Simulation summary

Q: What does r2SCAN+rVV10 give for C22H28I4N4O2PtS2 [P-1]?
A: The avg. Bader vol. (I) is 45.7 Å³.

Task: estimate the DFT (r2SCAN) result for GaZnAuZr [Pmmm].
Answer: incompressibility 124 GPa

Q: What does DFT (r2SCAN) give for MoFe2B4 [Immm]?
A: The single-crystal elastic constant C11 is 555 GPa, the single-crystal elastic constant C12 is 150 GPa, the single-crystal elastic constant C13 is 117 GPa, the single-crystal elastic constant C22 is 466 GPa, the single-crystal elastic constant C23 is 147 GPa and the single-crystal elastic constant C33 is 502 GPa.

Task: estimate the DFT (r2SCAN) result for IrNp3Rb2O12 [R-3m].
Answer: spin polarization of the density of states at the Fermi level 100 %

Q: What does r2SCAN+rVV10 give for AlInZnSe4 [I-4]?
A: The shortest Al–Se distance is 2.40 Å, the shortest Zn–Se distance is 2.47 Å and the shortest In–Se distance is 2.59 Å.

Q: What does DFT (r2SCAN) give for AgBaSi2 [Cmcm]?
A: The ε2 at 0.5 eV excluding the intraband (Drude) term is 35, the ε2 at 0.75 eV excluding the intraband (Drude) term is 28, the ε2 at 1 eV excluding the intraband (Drude) term is 17, the ε2 at 1.25 eV excluding the intraband (Drude) term is 16, the ε2 at 1.5 eV excluding the intraband (Drude) term is 15 and the ε2 at 2 eV excluding the intraband (Drude) term is 12.

Q: What does DFT (r2SCAN) give for RuSe3O9 [Cc]?
A: The Néel temperature TN is 18 K, the T_MFA is 55 K, the Weiss constant θ is -61 K, the bandwidth of the spin-wave dispersion is 15 meV, the maximum magnon velocity v_max is 11 km/s and the lowest magnon velocity is 1.5 km/s.

Q: What does DFT (r2SCAN) give for In4BaF12 [Im-3m]?
A: The avg. Bader vol. (Ba) is 22.6 Å³, the avg. Bader vol. (In) is 14.1 Å³ and the avg. Bader vol. (F) is 16.6 Å³.

Q: What does DFT (r2SCAN) give for IrTaHf [Pmmn]?
A: The partial DOS of Hf 5d states at EF per eV and Hf atom is 0.56, the partial DOS of Ta 5d states at EF per eV and Ta atom is 0.82 and the partial DOS of Ir 5d states at EF per eV and Ir atom is 0.32.

Task: estimate the r2SCAN+rVV10 result for C12H12N10NiO4S2 [P-1].
Answer: shortest Ni–N distance 2.01 Å

Q: What does hybrid DFT (HSE06) give for KBPO4F [Cc]?
A: The calculated lowest direct bandgap is 8.24 eV and the calculated band-gap energy (incl. SOC) is 8.23 eV.

Task: estimate the DFT (r2SCAN) result for FeMn4V3 [P4/mmm].
Answer: reflectance (λ = 450 nm) 50 %, reflectance (λ = 550 nm) 47 %, reflectance (λ = 633 nm) 46 % and reflectance (λ = 650 nm) 47 %

Q: What does DFT (r2SCAN) give for Ni15GeSi4 [P4/mmm]?
A: The 3p orbital population per Si atom (occupied states) is 3.0 and the normalized first moment of the occupied Si 3p projected density of states about EF is -5.14 eV.

Q: What does DFT (r2SCAN) give for FeTaTi3 [C2/m]?
A: The calculated band gap is 0.0 eV.

Task: estimate the DFT (r2SCAN) result for In3AgLa2 [Cm].
Answer: shortest Ag–In distance 2.82 Å, In–In nearest-neighbor distance 2.89 Å, shortest La–In distance 3.36 Å and shortest La–Ag distance 3.37 Å

Q: What does DFT (r2SCAN) give for Nb4LiO6 [Pmmm]?
A: The incompressibility is 195 GPa.

Q: What does DFT (r2SCAN) give for Sn2Mn3Se2 [R-3m]?
A: The density of states at the Fermi level is 0.43 per eV per atom.

Task: estimate the DFT (r2SCAN) result for SnPt2Er [P6_3/mmc].
Answer: width of the hyperbolic frequency range 0.00 eV and absorptive part ε2 of the interband dielectric function averaged from 800 to 2500 nm 26

Q: What does hybrid DFT (HSE06) give for HgBr2 [P-3m1]?
A: The calculated lowest direct bandgap is 2.82 eV, the calculated band-gap energy (incl. SOC) is 2.48 eV and the calculated spin-orbit-corrected direct band-gap energy is 2.68 eV.
In the lab, HgBr2 (Cmc21) shows a band gap of 3.6 eV and a band gap of 3.3 eV.

Q: What does r2SCAN+rVV10 give for Np3ScK4Se8 [R-3m]?
A: The principal component of the electric field gradient at the scandium site is 0.051 ×10²¹ V/m², the electric field gradient asymmetry η at the scandium nucleus is 0.00, the Sc NQCC (absolute value) is 0.271 MHz and the highest NQR transition frequency for Sc is 0.058 MHz.

Q: What does DFT (r2SCAN) give for Zn2AgLiF8 [Cmmm]?
A: The effective electron mass in the a direction is 2.9 m0 and the electron m* (∥ c) is 3.4 m0.

Q: What does DFT (r2SCAN) give for GaCu3Y3 [C2/m]?
A: The 4d orbital population per Y atom (occupied states) is 2.1, the normalized first moment of the occupied Y 4d projected density of states about EF is -1.85 eV, the 3d orbital population per Cu atom (occupied states) is 9.7, the normalized first moment of the occupied Cu 3d projected density of states about EF is -3.26 eV, the 4s orbital population per Ga atom (occupied states) is 1.2 and the normalized first moment of the occupied Ga 4s projected density of states about EF is -6.54 eV.

Task: estimate the r2SCAN+rVV10 result for CaPb2As2 [R-3m].
Answer: Re εr at 633 nm wavelength 19 and dielectric loss factor ε″ at 633 nm wavelength 8.4

Q: What does DFT (r2SCAN) give for Hf2N2Se [P-3m1]?
A: The pressure coefficient of the band gap dE_g/dP is -0.9 meV/GPa, the calculated volume deformation potential of the band gap aV is 0.14 eV, the calculated direct band gap deformation potential ∂Eg,dir/∂ln V is -1.10 eV and the bulk modulus is 167 GPa.